Computed values

Calculations on 4H-tin(IV) sulfide (at 4 GPa) with PET-OMAD-S+D3(BJ) (machine-learned potential) yield a mean κ_lat (T = 300 K) of 12.42 W/(m·K), a lattice thermal conductivity κ_⊥ (normal to c) at 300 K of 15.92 W/(m·K), a lattice thermal conductivity parallel to c (300 K) of 5.413 W/(m·K) and an average lattice thermal conductivity of the isotopically pure crystal at 300 K of 12.96 W/(m·K). Experiment gives SnS2 (P-3m1) a thermal conductivity of 3.45 W/(m K) (nanostructure, 16 nm, in the basal plane, 295 K, microfabricated thermoelectric measurement platform).
With PET-OMAD-S (machine-learned potential), we obtain for calcium monotelluride (space group P63/mmc) a mean κ_lat (T = 300 K) of 6.075 W/(m·K), a lattice thermal conductivity κ_⊥ (normal to c) at 300 K of 3.949 W/(m·K), a lattice thermal conductivity parallel to c (300 K) of 10.33 W/(m·K) and an average lattice thermal conductivity of the isotopically pure crystal at 300 K of 6.229 W/(m·K).
With GGA-PBEsol, we obtain for zinc-blende HgSe (space group F-43m) (remark: doubtful) a mean κ_lat (T = 300 K) of 1.501 W/(m·K) and an average lattice thermal conductivity of the isotopically pure crystal at 300 K of 1.504 W/(m·K). When it is measured, the thermal conductivity is 0.01 W/(cm K), or 1 W/(m K) (300 K, lattice part).
Calculations on Be3ZnO4 (space group I-42m) with PET-MAD-S 1.6 (machine-learned potential) yield a mean κ_lat (T = 300 K) of 37.39 W/(m·K), a lattice thermal conductivity κ_⊥ (normal to c) at 300 K of 39.77 W/(m·K), a lattice thermal conductivity parallel to c (300 K) of 32.63 W/(m·K) and an average lattice thermal conductivity of the isotopically pure crystal at 300 K of 39.34 W/(m·K).
With r²SCAN, we obtain for SrAl2Ge2O8 (space group P-3) (remark: doubtful: two programs disagree under PBEsol) a mean κ_lat (T = 300 K) of 4.626 W/(m·K), a lattice thermal conductivity κ_⊥ (normal to c) at 300 K of 4.996 W/(m·K), a lattice thermal conductivity parallel to c (300 K) of 3.885 W/(m·K) and an average lattice thermal conductivity of the isotopically pure crystal at 300 K of 4.652 W/(m·K).
With GGA-PBEsol, we obtain for GeSi3 (space group P-4m2) (at 3 GPa) (remark: doubtful) a mean κ_lat (T = 300 K) of 63.44 W/(m·K), a lattice thermal conductivity κ_⊥ (normal to c) at 300 K of 68.48 W/(m·K), a lattice thermal conductivity parallel to c (300 K) of 53.36 W/(m·K) and an average lattice thermal conductivity of the isotopically pure crystal at 300 K of 70.42 W/(m·K). Measurements on Si0.75Ge0.25 (alloy, amorphous) find a thermal conductivity of 0.76 W/(m K) (film, differential 3-omega) and a thermal conductivity of 0.76 W/(m K) (298 K, cross-plane, sputtered film).
With PET-OMat-S (machine-learned potential), we obtain for hafnium germanate (space group I41/amd) a mean κ_lat (T = 300 K) of 11.00 W/(m·K), a lattice thermal conductivity κ_⊥ (normal to c) at 300 K of 10.19 W/(m·K), a lattice thermal conductivity parallel to c (300 K) of 12.63 W/(m·K) and an average lattice thermal conductivity of the isotopically pure crystal at 300 K of 11.09 W/(m·K).
With r²SCAN, we obtain for NaLi2LaSb2 (space group P-3m1) a mean κ_lat (T = 300 K) of 3.769 W/(m·K), a lattice thermal conductivity κ_⊥ (normal to c) at 300 K of 4.324 W/(m·K), a lattice thermal conductivity parallel to c (300 K) of 2.660 W/(m·K) and an average lattice thermal conductivity of the isotopically pure crystal at 300 K of 3.801 W/(m·K).